Relaxed structures from a DFT study of Er on Al's site in MgAl2O4 (Fd-3m)

They can include metastable forms and reference structures, such as a clean host or a free molecule. Learned potentials proposed many of the starting structures, and made any amorphous part.

A periodic cell (Al23ErMg12O48, charge +2), relaxed in HSE06 with forces of up to 0.16 eV/Å left:
84
Lattice="-8.0847 -4.0424 4.0424 -4.0424 4.0424 8.0847 -4.0424 8.0847 -4.0424" pbc="T T T"
Al -6.051 8.051 -2.023
O -5.879 6.114 -1.941
Al -3.963 6.171 -1.927
O -3.828 4.216 -1.757
O -9.961 4.017 -0.113
O -4.124 6.204 -0.054
O -5.941 7.912 -0.134
Al -8.068 4.042 -0.014
Al -6.037 6.011 -0.004
Al -2.016 1.984 0.064
O -6.186 4.107 0.106
O -3.908 1.879 0.161
O -7.931 5.972 0.152
Mg -6.889 9.21 0.89
Mg -7.113 1.016 1.012
Mg -11.114 5.08 0.996
O -10.14 1.815 1.824
O -3.917 0.056 1.927
O -7.969 4.069 1.879
O -6.122 5.811 1.905
O -2.129 1.863 1.96
Al -6.043 3.955 2.022
Al -7.997 5.911 2.038
Al -4.035 1.969 2.057
O -9.908 6.269 2.056
O -8.242 -0.091 2.151
O -5.946 2.075 2.152
O -4.147 3.881 2.156
O -12.196 3.966 2.166
Al -10.091 0.023 2.323
O -7.425 7.996 2.333
Mg -4.93 6.957 2.849
Mg -9.079 3.005 3.031
Mg -5.053 -1.017 3.072
O -6.379 8.166 3.381
O -10.374 7.909 3.83
O -8.211 -1.909 3.926
O -8.276 5.958 3.872
Al -8.091 0 4.05
O -4.158 2.102 3.961
O -5.947 3.887 3.953
Al -10.198 5.956 3.965
O -9.961 -0.128 4.08
Al -6.055 2.001 4.068
Al -12.146 4.041 4.063
Al -4.052 4.042 4.054
O -10.249 4.119 4.113
O -12.072 5.921 4.126
O -6.192 0.09 4.201
O -7.967 1.909 4.17
O -7.911 10.215 4.234
Er -8.365 8.088 4.319
Mg -11.138 0.991 5.109
Mg -7.053 5.014 5.058
Mg -11.236 9.179 5.074
O -8.123 0.128 5.919
O -11.992 4.212 5.942
O -3.95 4.196 5.949
O -10.187 6.01 5.882
Al -6.366 -0.025 6.049
O -6.164 1.833 6.003
Al -12.122 6.115 6.039
Al -8.148 2.058 6.06
Al -10.103 4.075 6.053
O -14.031 6.314 6.125
O -10.043 2.179 6.173
O -8.2 3.941 6.175
O -6 6.249 6.167
O -12.232 8.019 6.188
Mg -9.149 -0.993 7.098
Mg -5.058 3.071 7.054
Mg -9.114 6.99 7.192
O -12.278 6.154 7.934
O -8.244 2.163 7.952
O -10.01 3.985 7.961
Al -14.162 6.218 8
Al -10.14 2.072 8.079
Al -8.098 4.042 8.1
O -10.238 0.16 8.192
O -12.044 1.939 8.202
O -6.173 4.143 8.201
O -10.234 1.967 9.99
Al -10.105 0.086 10.087
Al -12.151 2.04 10.099

A periodic cell (Al23ErMg12O48, charge -2, net moment 2 μB), relaxed in HSE06 with forces of up to 0.11 eV/Å left:
84
Lattice="-8.0847 -4.0424 4.0424 -4.0424 4.0424 8.0847 -4.0424 8.0847 -4.0424" pbc="T T T"
O -5.935 6.175 -1.952
Al -3.951 6.17 -1.951
O -3.737 4.377 -1.776
O -9.938 3.983 -0.16
Al -8.01 4.025 -0.109
Al -6.06 6.026 -0.053
O -4.201 6.233 -0.058
O -6.031 7.958 -0.128
Al -2 2.038 0.008
O -6.107 4.117 0.001
O -7.96 5.897 0
O -3.915 1.913 0.125
Mg -7.106 1.039 0.988
Mg -11.165 4.957 0.959
Mg -7.103 9.079 1.018
O -7.913 4.063 1.747
O -6.177 5.894 1.81
O -3.941 0.11 1.901
O -2.136 1.912 1.915
Al -8.138 5.949 1.9
O -8.266 7.833 1.924
Al -2.037 -0.006 2.019
Al -4.039 2.025 2.014
O -10.099 2.109 2.025
Al -6.043 4.026 1.953
O -10.115 6.127 2.009
Al -10.132 8.018 1.992
O -5.933 2.125 2.119
O -4.138 3.935 2.121
O -8.101 -0.082 2.218
Al -9.974 0.157 2.15
O -12.283 3.983 2.186
Mg -5.062 -1.003 3.034
Mg -8.987 3.26 3.137
Mg -5.189 7.013 3.123
O -8.453 5.622 3.67
O -4.147 2.141 3.93
O -5.951 3.93 3.923
O -10.2 7.833 3.858
O -8.172 -1.919 3.952
O -9.906 -0.082 4.023
Al -4.057 4.059 4.038
Al -10.224 5.949 3.985
Al -8.043 0.012 4.08
O -6.177 0.137 4.139
Al -6.055 2.043 4.05
Al -12.232 4.025 4.114
O -7.945 1.96 4.178
O -10.377 4.063 4.21
O -12.124 5.897 4.164
Er -7.957 7.857 4.167
O -7.862 10.203 4.262
Mg -11.136 1.039 5.018
Mg -7.095 5.173 5.028
Mg -11.105 9.079 5.021
O -7.985 0.138 5.947
O -10.314 5.894 5.946
O -6.142 1.891 5.982
O -12.123 4.117 6.016
O -3.929 4.157 5.953
Al -8.073 2.043 6.068
Al -10.171 4.026 6.081
Al -12.177 6.026 6.064
O -12.252 7.958 6.092
O -10.005 2.125 6.191
O -8.201 3.931 6.172
O -14.075 6.175 6.189
O -5.887 6.22 6.236
Mg -9.001 7.013 6.935
Mg -9.09 -1.003 7.062
Mg -5.025 3.031 7.098
O -12.181 6.233 7.922
O -8.194 2.142 7.977
O -10.003 3.935 7.985
Al -10.109 2.025 8.085
Al -8.086 4.059 8.067
O -10.223 0.11 8.183
O -11.999 1.913 8.209
O -6.17 4.157 8.195
Al -14.075 6.17 8.172
O -13.9 4.377 8.387
O -10.209 1.912 9.987
Al -10.105 -0.006 10.086
Al -12.116 2.038 10.124

A periodic cell (Al23ErMg12O48, charge -1, net moment 1 μB), relaxed in HSE06 with forces of up to 0.16 eV/Å left:
84
Lattice="-8.0847 -4.0424 4.0424 -4.0424 4.0424 8.0847 -4.0424 8.0847 -4.0424" pbc="T T T"
Al -6.073 8.081 -2.01
O -5.931 6.181 -1.91
Al -3.971 6.15 -1.93
O -9.917 3.978 -0.144
Al -8.023 4.04 -0.063
O -5.999 7.966 -0.099
Al -2.018 2.015 0.001
O -7.952 5.903 0.035
Al -6.063 6.06 -0.002
O -4.174 6.218 -0.04
O -3.929 1.903 0.112
O -6.127 4.154 0.093
Mg -7.084 1.012 1.009
Mg -11.172 4.949 0.952
Mg -7.094 9.094 1.024
O -7.943 4.1 1.831
O -8.321 7.839 1.847
O -3.94 0.105 1.908
O -2.14 1.907 1.914
O -6.195 5.94 1.905
Al -8.154 5.97 1.924
O -10.128 2 1.997
Al -4.042 2.018 2.018
Al -6.053 4.04 2.005
O -10.082 6.078 2.041
Al -10.024 0.074 2.1
O -5.943 2.129 2.124
O -4.143 3.931 2.128
O -8.144 -0.119 2.175
O -12.267 3.978 2.207
Mg -5.053 -1.018 3.038
Mg -9.038 3.129 3.086
Mg -5.071 7.068 3.052
O -8.329 5.869 3.797
O -10.28 7.836 3.801
O -8.201 -1.94 3.922
O -4.154 2.132 3.925
O -5.948 3.93 3.927
O -9.949 -0.118 3.979
Al -8.084 -0.003 4.04
Al -6.065 2.021 4.037
Al -4.041 4.039 4.038
Al -10.202 5.969 3.969
Er -8.085 8.08 4.041
O -6.218 0.111 4.1
Al -12.187 4.039 4.101
O -7.966 1.934 4.158
O -10.293 4.099 4.181
O -12.09 5.902 4.172
O -5.89 8.326 4.277
O -7.84 10.291 4.281
Mg -11.115 1.012 5.04
Mg -7.08 5.058 5.044
Mg -11.097 9.093 5.029
O -8.023 0.111 5.906
O -6.18 1.889 5.943
O -3.928 4.147 5.946
O -10.218 5.94 5.929
Al -6.144 -0.081 5.98
O -12.031 4.154 5.998
Al -8.087 2.021 6.059
Al -10.12 4.04 6.072
Al -12.126 6.06 6.061
O -12.222 7.966 6.125
Al -14.133 8.08 6.051
O -10 2.129 6.18
O -8.197 3.93 6.175
O -14.035 6.179 6.194
O -5.946 6.188 6.179
O -7.846 8.323 6.234
Mg -9.085 -1.018 7.071
Mg -5.047 3.02 7.078
Mg -9.074 7.068 7.055
O -12.164 6.219 7.95
O -8.199 2.132 7.97
O -9.996 3.931 7.981
Al -10.105 2.018 8.082
Al -8.086 4.039 8.083
O -10.216 0.105 8.184
O -12.012 1.903 8.195
O -6.178 4.148 8.195
Al -14.052 6.151 8.154
O -10.211 1.906 9.983
Al -12.124 2.014 10.106

A periodic cell (Al23ErMg12O48, charge +1, net moment 1 μB), relaxed in HSE06:
84
Lattice="-8.0847 -4.0424 4.0424 -4.0424 4.0424 8.0847 -4.0424 8.0847 -4.0424" pbc="T T T"
O -5.915 6.162 -1.927
Al -3.987 6.161 -1.946
O -9.94 3.972 -0.127
O -4.163 6.201 -0.061
O -5.975 7.955 -0.11
Al -2.024 2.021 0.004
Al -8.046 4.041 -0.038
Al -6.061 6.062 -0.001
O -3.925 1.904 0.116
O -6.147 4.169 0.108
O -7.959 5.923 0.059
Mg -7.063 1.01 1.014
Mg -11.162 5.001 0.962
Mg -7.057 9.126 0.962
O -3.93 0.102 1.91
O -2.137 1.907 1.913
O -7.957 4.11 1.856
Al -8.136 5.963 1.944
O -6.207 5.962 1.925
O -8.276 7.887 1.896
Al -2.028 0.003 2.017
O -10.162 1.968 1.962
Al -4.04 2.02 2.02
Al -6.052 4.036 2.023
Al -10.017 0.062 2.107
O -5.943 2.132 2.126
O -4.15 3.938 2.129
O -10.046 6.114 2.078
O -8.156 -0.105 2.161
O -12.25 3.971 2.184
Mg -5.055 -1.014 3.021
Mg -5.003 7.04 3.016
Mg -9.045 3.081 3.079
O -10.228 7.887 3.847
O -8.21 -1.925 3.913
O -4.154 2.135 3.925
O -5.944 3.923 3.933
O -8.272 5.934 3.852
O -9.963 -0.105 3.968
Al -8.082 -0.002 4.042
Al -6.056 2.019 4.036
Al -4.036 4.041 4.036
Al -10.179 5.963 3.988
Er -8.082 8.083 4.041
O -6.201 0.102 4.115
Al -12.162 4.041 4.078
O -7.955 1.922 4.169
O -10.268 4.11 4.167
O -12.065 5.924 4.165
O -5.937 8.28 4.235
O -7.893 10.232 4.23
Mg -11.11 1.011 5.061
Mg -7.056 5.008 5.068
Mg -11.162 9.126 5.067
O -8.009 0.102 5.922
O -3.931 4.159 5.945
O -10.199 5.962 5.917
Al -6.148 -0.065 5.975
O -6.155 1.864 5.969
O -12.016 4.169 5.976
Al -8.088 2.019 6.067
Al -10.1 4.036 6.072
Al -12.125 6.062 6.062
O -12.233 7.955 6.149
O -9.997 2.132 6.18
O -8.191 3.923 6.179
O -14.051 6.162 6.208
O -5.967 6.218 6.156
O -7.889 8.28 6.187
Mg -9.103 -1.014 7.069
Mg -5.066 3.073 7.058
Mg -9.108 7.04 7.121
O -8.199 2.135 7.969
O -9.994 3.937 7.973
O -12.185 6.2 7.96
Al -10.103 2.02 8.084
Al -8.087 4.041 8.088
Al -14.07 6.161 8.137
O -10.213 0.102 8.194
O -12.008 1.904 8.198
O -6.178 4.159 8.192
O -10.21 1.907 9.987
Al -10.107 0.003 10.096
Al -12.119 2.021 10.1

A periodic cell (Al23ErMg12O48, charge +2), relaxed in DD-RSH-CAM with forces of up to 0.11 eV/Å left:
84
Lattice="-8.0847 -4.0424 4.0424 -4.0424 4.0424 8.0847 -4.0424 8.0847 -4.0424" pbc="T T T"
Al -6.056 8.052 -2.018
O -5.881 6.122 -1.934
Al -3.969 6.169 -1.933
O -9.954 4.015 -0.118
O -4.128 6.206 -0.062
O -5.933 7.917 -0.137
Al -8.062 4.043 -0.021
Al -6.039 6.015 -0.005
Al -2.018 1.981 0.068
O -6.185 4.111 0.106
O -3.908 1.877 0.166
O -7.927 5.964 0.155
Mg -6.883 9.215 0.894
Mg -7.115 1.017 1.013
Mg -11.117 5.073 0.992
O -10.143 1.814 1.831
O -3.919 0.062 1.927
O -7.964 4.071 1.872
O -6.128 5.802 1.899
O -2.136 1.859 1.957
Al -6.039 3.954 2.02
Al -8 5.899 2.033
Al -4.038 1.97 2.06
O -9.915 6.27 2.06
O -8.245 -0.093 2.164
O -5.945 2.08 2.156
O -4.151 3.88 2.16
O -12.2 3.957 2.169
Al -10.09 0.024 2.333
O -7.398 8.003 2.33
Mg -4.933 6.951 2.842
Mg -9.074 3.01 3.034
Mg -5.055 -1.017 3.075
O -6.375 8.158 3.353
O -10.354 7.906 3.822
O -8.217 -1.909 3.929
O -8.275 5.956 3.86
O -4.16 2.104 3.958
O -5.946 3.884 3.952
Al -10.194 5.957 3.972
O -9.964 -0.13 4.08
Al -8.098 0 4.056
Al -6.057 2.001 4.07
Al -12.142 4.042 4.06
Al -4.055 4.041 4.056
O -10.251 4.126 4.116
O -12.066 5.92 4.129
O -6.206 0.093 4.204
O -7.968 1.908 4.178
O -7.9 10.214 4.232
Er -8.338 8.087 4.296
Mg -11.138 0.995 5.112
Mg -7.058 5.01 5.061
Mg -11.231 9.172 5.068
O -8.121 0.129 5.921
O -11.99 4.208 5.935
O -3.949 4.201 5.947
O -10.192 6.004 5.884
Al -6.374 -0.026 6.049
O -6.174 1.831 6
Al -12.121 6.11 6.04
Al -8.152 2.061 6.062
Al -10.108 4.074 6.058
O -14.024 6.322 6.131
O -10.04 2.182 6.18
O -8.208 3.937 6.181
O -5.999 6.252 6.176
O -12.231 8.014 6.187
O -7.862 8.26 6.311
Mg -9.153 -0.995 7.097
Mg -5.06 3.075 7.058
Mg -9.108 6.996 7.189
O -12.282 6.163 7.929
O -8.249 2.164 7.952
O -10.01 3.979 7.962
Al -14.159 6.231 8.004
Al -10.142 2.072 8.082
Al -8.103 4.042 8.104
O -10.243 0.161 8.196
O -12.04 1.936 8.205
O -6.179 4.147 8.209
O -10.239 1.961 9.989
Al -10.103 0.087 10.083
Al -12.154 2.041 10.102

A periodic cell (Al23ErMg12O48, charge +1, net moment 1 μB), relaxed in DD-RSH-CAM with forces of up to 0.17 eV/Å left:
84
Lattice="-8.0847 -4.0424 4.0424 -4.0424 4.0424 8.0847 -4.0424 8.0847 -4.0424" pbc="T T T"
Al -6.064 8.08 -2.019
Al -3.992 6.141 -1.934
O -5.91 6.154 -1.929
O -9.945 4.013 -0.131
O -4.16 6.205 -0.056
O -5.965 7.947 -0.119
Al -2.02 2.007 0.021
Al -8.041 4.054 -0.041
Al -6.062 6.055 -0.012
O -3.916 1.898 0.129
O -6.157 4.155 0.109
O -7.952 5.917 0.051
Mg -7.06 1.018 1.018
Mg -11.167 5.031 0.978
Mg -7.066 9.108 0.953
O -7.964 4.117 1.849
O -3.92 0.103 1.909
O -10.161 1.938 1.938
O -2.133 1.898 1.917
O -6.205 5.946 1.908
Al -8.133 5.98 1.93
O -8.267 7.886 1.897
Al -4.037 2.017 2.024
Al -6.062 4.029 2.017
O -8.213 -0.097 2.134
O -5.941 2.136 2.13
O -4.158 3.939 2.136
O -10.04 6.132 2.088
Al -10.065 0.047 2.213
O -12.241 3.953 2.179
Mg -4.92 6.947 2.913
Mg -5.052 -1.012 3.025
Mg -9.052 3.078 3.067
O -8.269 5.935 3.844
O -8.212 -1.914 3.903
O -4.159 2.14 3.918
O -5.944 3.921 3.928
O -10.212 7.893 3.858
O -9.95 -0.112 4.008
Al -6.061 2.022 4.036
Al -4.036 4.032 4.037
Al -10.186 5.963 3.991
Er -8.149 8.085 4.044
Al -8.077 0.004 4.053
O -6.215 0.108 4.107
Al -12.16 4.041 4.071
O -7.96 1.922 4.171
O -10.264 4.116 4.167
O -12.061 5.915 4.167
O -5.847 8.252 4.208
O -7.864 10.227 4.231
Mg -11.108 1.009 5.07
Mg -7.064 4.999 5.067
Mg -11.175 9.111 5.066
O -7.992 0.108 5.923
O -3.929 4.169 5.941
O -10.205 5.959 5.924
Al -6.132 -0.053 5.966
O -6.157 1.877 5.958
O -12.01 4.178 5.967
Al -8.083 2.018 6.07
Al -10.099 4.045 6.072
Al -12.132 6.063 6.058
O -9.999 2.141 6.189
O -8.197 3.918 6.188
O -14.063 6.172 6.22
O -5.977 6.218 6.171
O -12.244 7.946 6.161
O -7.868 8.271 6.184
Mg -9.094 -1.01 7.072
Mg -5.06 3.079 7.058
Mg -9.092 7.048 7.127
O -8.204 2.139 7.969
O -9.994 3.938 7.973
O -12.236 6.184 7.967
Al -10.098 2.024 8.086
Al -8.087 4.039 8.094
Al -14.098 6.262 8.131
O -10.217 0.107 8.198
O -12.003 1.896 8.204
O -6.176 4.158 8.2
O -10.222 1.916 9.979
Al -10.106 0.017 10.086
Al -12.132 2.023 10.098

A periodic cell (Al23ErMg12O48), relaxed in DD-RSH-CAM:
84
Lattice="-8.0847 -4.0424 4.0424 -4.0424 4.0424 8.0847 -4.0424 8.0847 -4.0424" pbc="T T T"
Al -6.066 8.081 -2.019
Al -3.985 6.141 -1.937
O -5.922 6.164 -1.923
O -9.936 3.961 -0.131
O -4.168 6.215 -0.058
O -5.974 7.954 -0.116
Al -2.021 2.022 0.003
Al -8.043 4.041 -0.041
Al -6.061 6.062 -0.001
O -3.923 1.899 0.122
O -6.149 4.17 0.114
O -7.954 5.909 0.056
Mg -7.079 1.011 1.014
Mg -11.156 4.988 0.967
Mg -7.073 9.102 0.965
O -3.929 0.106 1.909
O -2.14 1.903 1.911
O -7.952 4.121 1.852
Al -8.137 5.983 1.935
O -6.201 5.96 1.921
O -8.282 7.882 1.887
O -10.158 1.969 1.966
Al -4.04 2.02 2.02
Al -6.056 4.043 2.017
Al -10.029 0.059 2.096
O -5.941 2.136 2.129
O -4.151 3.934 2.13
O -10.049 6.113 2.075
O -8.161 -0.115 2.173
O -12.255 3.961 2.188
Mg -5.055 -1.014 3.037
Mg -5.006 7.064 3.031
Mg -9.051 3.095 3.073
O -8.283 5.923 3.841
O -10.237 7.882 3.841
O -8.21 -1.933 3.914
O -4.157 2.14 3.918
O -5.938 3.921 3.926
O -9.951 -0.115 3.963
Al -8.082 -0.002 4.042
Al -6.059 2.017 4.038
Al -4.033 4.041 4.034
Al -10.188 5.983 3.987
Er -8.082 8.082 4.042
O -6.213 0.112 4.12
Al -12.164 4.041 4.081
O -7.955 1.93 4.168
O -10.272 4.121 4.172
O -12.067 5.909 4.17
O -5.928 8.285 4.241
O -7.882 10.242 4.242
Mg -11.11 1.011 5.045
Mg -7.066 5.006 5.058
Mg -11.158 9.102 5.051
O -8.004 0.112 5.91
O -3.925 4.161 5.939
O -10.202 5.96 5.923
Al -6.136 -0.062 5.988
O -6.162 1.882 5.961
O -12.009 4.17 5.975
Al -8.086 2.017 6.064
Al -10.106 4.043 6.067
Al -12.125 6.062 6.062
O -12.24 7.954 6.15
Al -14.143 8.081 6.058
O -9.995 2.136 6.183
O -8.197 3.921 6.186
O -14.047 6.163 6.202
O -5.959 6.2 6.163
O -7.883 8.284 6.196
Mg -9.087 -1.014 7.069
Mg -5.056 3.076 7.067
Mg -9.092 7.064 7.118
O -8.205 2.14 7.967
O -9.993 3.934 7.972
O -12.182 6.215 7.955
Al -10.103 2.02 8.084
Al -8.09 4.041 8.09
Al -14.061 6.141 8.138
O -10.214 0.105 8.195
O -12.002 1.899 8.2
O -6.185 4.161 8.199
O -10.212 1.904 9.984
Al -12.122 2.022 10.103

A periodic cell (Al23ErMg12O48, charge -1, net moment 1 μB), relaxed in DD-RSH-CAM:
84
Lattice="-8.0847 -4.0424 4.0424 -4.0424 4.0424 8.0847 -4.0424 8.0847 -4.0424" pbc="T T T"
Al -6.073 8.078 -2.007
O -5.931 6.181 -1.908
Al -3.966 6.154 -1.926
O -9.911 3.973 -0.148
Al -8.023 4.039 -0.064
O -5.996 7.961 -0.1
Al -2.016 2.015 -0.002
O -7.948 5.895 0.039
Al -6.063 6.06 -0.003
O -4.178 6.225 -0.044
O -3.924 1.899 0.116
O -6.13 4.16 0.095
Mg -11.174 4.943 0.949
Mg -7.087 1.013 1.01
Mg -7.1 9.088 1.015
O -7.939 4.106 1.825
O -3.937 0.108 1.907
O -2.143 1.901 1.91
O -6.196 5.939 1.903
Al -8.16 5.967 1.921
O -8.328 7.829 1.852
O -10.124 2.007 2.001
Al -4.042 2.018 2.019
Al -6.053 4.042 2.002
O -10.086 6.072 2.036
Al -10.022 0.082 2.101
O -5.94 2.134 2.128
O -4.147 3.928 2.13
O -8.151 -0.12 2.182
O -12.272 3.972 2.211
Mg -5.054 -1.02 3.043
Mg -9.036 3.136 3.088
Mg -5.062 7.075 3.058
O -8.34 5.868 3.788
O -10.276 7.824 3.794
O -8.205 -1.943 3.919
O -4.16 2.137 3.921
O -5.943 3.926 3.92
O -9.942 -0.12 3.973
Al -8.084 -0.003 4.04
Al -6.068 2.021 4.039
Al -4.039 4.039 4.037
Al -10.205 5.965 3.963
Er -8.085 8.08 4.042
O -6.226 0.113 4.107
Al -12.189 4.038 4.101
O -7.963 1.936 4.16
O -10.3 4.104 4.185
O -12.086 5.893 4.176
O -5.893 8.338 4.285
O -7.829 10.293 4.292
Mg -11.114 1.013 5.037
Mg -7.085 5.05 5.038
Mg -11.106 9.087 5.022
O -8.017 0.113 5.897
O -6.182 1.888 5.942
O -3.923 4.151 5.942
O -10.221 5.939 5.928
Al -6.145 -0.089 5.979
O -12.029 4.159 5.994
Al -8.085 2.021 6.056
Al -10.122 4.042 6.071
Al -12.127 6.06 6.061
O -12.224 7.961 6.127
Al -14.131 8.078 6.051
O -9.996 2.134 6.184
O -8.203 3.926 6.181
O -14.033 6.181 6.194
O -5.943 6.189 6.18
O -7.839 8.334 6.23
Mg -9.081 -1.02 7.07
Mg -5.041 3.028 7.084
Mg -9.068 7.075 7.064
O -12.167 6.226 7.946
O -8.203 2.136 7.964
O -9.993 3.928 7.977
Al -10.105 2.017 8.082
Al -8.087 4.039 8.085
O -10.217 0.107 8.187
O -12.008 1.899 8.2
O -6.182 4.152 8.202
Al -14.048 6.155 8.159
O -10.214 1.901 9.981
Al -12.125 2.015 10.108

A periodic cell (Al23ErMg12O48, charge -2, net moment 2 μB), relaxed in DD-RSH-CAM with forces of up to 0.23 eV/Å left:
84
Lattice="-8.0847 -4.0424 4.0424 -4.0424 4.0424 8.0847 -4.0424 8.0847 -4.0424" pbc="T T T"
O -5.934 6.176 -1.945
Al -3.949 6.171 -1.949
O -3.731 4.386 -1.778
O -9.938 3.976 -0.161
Al -8.012 4.025 -0.102
O -4.202 6.239 -0.062
O -6.021 7.955 -0.133
Al -1.998 2.036 0.007
O -6.115 4.124 0.009
O -7.958 5.892 0.006
Al -6.059 6.027 -0.049
O -3.909 1.905 0.13
Mg -7.106 1.039 0.989
Mg -11.165 4.961 0.959
Mg -7.101 9.076 1.008
O -7.91 4.07 1.749
O -6.179 5.889 1.807
O -3.936 0.112 1.9
O -2.139 1.908 1.912
Al -8.141 5.947 1.898
O -8.275 7.828 1.914
Al -2.035 -0.008 2.02
Al -4.038 2.024 2.013
O -10.101 2.11 2.023
Al -6.043 4.028 1.954
O -10.119 6.129 2.006
Al -10.139 8.013 1.985
O -5.928 2.13 2.119
O -4.141 3.931 2.123
O -8.108 -0.084 2.221
Al -9.973 0.159 2.15
O -12.285 3.976 2.186
Mg -5.062 -1.005 3.034
Mg -8.991 3.255 3.132
Mg -5.171 7.018 3.124
O -8.462 5.633 3.662
O -10.21 7.829 3.848
O -8.175 -1.916 3.949
O -4.15 2.142 3.924
O -5.942 3.921 3.918
O -9.902 -0.084 4.015
Al -6.054 2.042 4.049
Al -4.054 4.055 4.038
Al -10.226 5.948 3.982
Al -8.046 0.014 4.077
O -6.186 0.14 4.138
Al -12.226 4.025 4.111
O -7.939 1.96 4.184
O -10.375 4.07 4.213
O -12.118 5.892 4.166
Er -7.962 7.87 4.162
O -7.857 10.215 4.267
Mg -11.135 1.039 5.017
Mg -7.099 5.163 5.024
Mg -11.116 9.076 5.023
O -7.985 0.14 5.937
O -3.922 4.159 5.95
O -10.317 5.889 5.944
O -6.146 1.887 5.978
O -12.115 4.124 6.008
Al -8.075 2.042 6.069
Al -10.169 4.028 6.08
Al -12.173 6.027 6.065
O -12.257 7.955 6.103
O -10.005 2.13 6.195
O -8.205 3.922 6.181
O -14.069 6.176 6.189
O -5.879 6.22 6.245
Mg -9 7.018 6.952
Mg -9.089 -1.005 7.062
Mg -5.026 3.037 7.097
O -12.185 6.239 7.921
O -8.2 2.142 7.973
O -10 3.931 7.982
Al -10.111 2.024 8.086
Al -8.085 4.055 8.069
O -10.224 0.112 8.188
O -11.994 1.905 8.215
O -6.174 4.158 8.202
Al -14.072 6.171 8.175
O -13.901 4.386 8.393
O -10.212 1.908 9.985
Al -10.104 -0.007 10.089
Al -12.116 2.036 10.126

A periodic cell (Al23ErMg12O48, charge +1, net moment 1 μB), relaxed in DD-RSH-CAM with forces of up to 0.10 eV/Å left:
84
Lattice="-8.0847 -4.0424 4.0424 -4.0424 4.0424 8.0847 -4.0424 8.0847 -4.0424" pbc="T T T"
O -5.925 6.166 -1.921
Al -3.991 6.157 -1.939
O -9.931 3.964 -0.123
O -4.165 6.21 -0.063
O -5.964 7.95 -0.118
Al -2.025 2.021 0
Al -8.043 4.03 -0.042
Al -6.057 6.063 0.006
O -3.925 1.902 0.121
O -6.159 4.177 0.119
O -7.965 5.941 0.108
Mg -6.953 9.219 0.882
Mg -7.07 1.01 1.01
Mg -11.149 5.002 0.968
O -8.245 7.92 1.81
O -3.928 0.102 1.911
O -2.146 1.899 1.918
O -7.953 4.071 1.861
O -6.214 5.951 1.936
Al -2.025 -0.007 2.012
O -10.171 1.951 1.959
Al -4.043 2.016 2.014
Al -6.043 4.024 2.024
Al -8.126 5.868 1.971
Al -10.011 0.05 2.092
O -5.935 2.123 2.136
O -4.155 3.932 2.132
O -10.02 6.145 2.073
O -8.149 -0.112 2.173
O -12.249 3.964 2.18
Mg -5.059 -1.02 3.021
Mg -4.998 7.061 3.027
Mg -9.062 3.053 3.082
O -8.271 5.942 3.821
O -10.224 7.895 3.824
O -8.21 -1.925 3.918
O -4.159 2.144 3.919
O -5.939 3.914 3.932
O -9.963 -0.112 3.953
Al -8.094 -0.005 4.036
Al -6.055 2.018 4.048
Al -4.036 4.05 4.037
Al -10.189 5.984 3.989
Al -12.153 4.04 4.074
Er -8.084 8.083 4.105
O -6.176 0.097 4.169
O -7.945 1.912 4.171
O -10.262 4.13 4.159
O -12.068 5.918 4.161
O -5.939 8.281 4.227
O -7.885 10.23 4.228
Mg -11.163 9.118 5.048
Mg -11.112 1.008 5.051
Mg -7.057 5.007 5.06
O -8.049 0.112 5.909
O -3.925 4.161 5.944
O -10.198 5.971 5.908
Al -6.25 -0.048 6.023
O -6.17 1.866 5.976
O -12.008 4.177 5.966
Al -8.103 2.035 6.063
Al -10.108 4.046 6.066
Al -12.113 6.069 6.063
O -10 2.143 6.177
O -8.2 3.926 6.178
O -14.031 6.18 6.207
O -5.957 6.205 6.159
O -12.233 7.969 6.157
O -7.9 8.272 6.169
Mg -9.108 -1.011 7.067
Mg -5.063 3.08 7.066
Mg -9.106 7.057 7.13
O -8.213 2.142 7.96
O -9.993 3.938 7.965
O -12.177 6.21 7.952
Al -10.108 2.023 8.081
Al -8.092 4.044 8.089
Al -14.058 6.143 8.136
O -10.218 0.101 8.2
O -12.001 1.901 8.201
O -6.187 4.163 8.196
O -10.214 1.905 9.985
Al -10.099 0.012 10.104
Al -12.121 2.018 10.103
